Computed values

DFT (PBEsol) gives SrYCoO4 (Cmmm) (Amm2 order with 67% unlike pairs) a net magnetic moment of 0.03 μB per atom.

PET-OMat-S (machine-learned potential) predicts that the platinum nickel germanide PtNiGe (Pm, monoclinic) ((010)-plane biaxial strain: +0.8%) has a volume of 14.4 Å³ per atom.

rigid-ion Morse (force field) gives anatase-type ZrO2 (I41/amd) an energy relative to the Pnma structure of -434.1 meV/atom.

DFT (PBE) gives the hafnium aluminum carbide HfAlC2 (P4/mmm, tetragonal) a volume of 11.5 Å³ per atom.

MACE-MPA-0 (machine-learned potential) gives Cr5Te8 (P-3m1) (at 2 GPa) a volume of 24.8 Å³ per atom.

Experiment gives unstrained GaS (P63/mmc) a smallest direct gap of 2.92 eV (modulated reflectance at room temperature). GW (G₀W₀@PBE) gives the gallium sulfide GaS (P-6m2, hexagonal) ((0001)-plane biaxial strain: +1.5%) a computed smallest direct gap of 2.303 eV.

DFT (PBEsol) gives PbSc2B2Se7 (R32) (remark: doubtful: it includes the strain energy of another functional's geometry) a formation energy of -0.55 eV per atom.

DFT (PBEsol) predicts that intermetallic Fe3CoPdNi7 (Pmm2, orthorhombic) ((001)-plane biaxial strain: +1.5%) has a longest distance from Fe to its first shell of neighbours of 2.584 Å and a strain normal to the (001) plane of -1.780 %.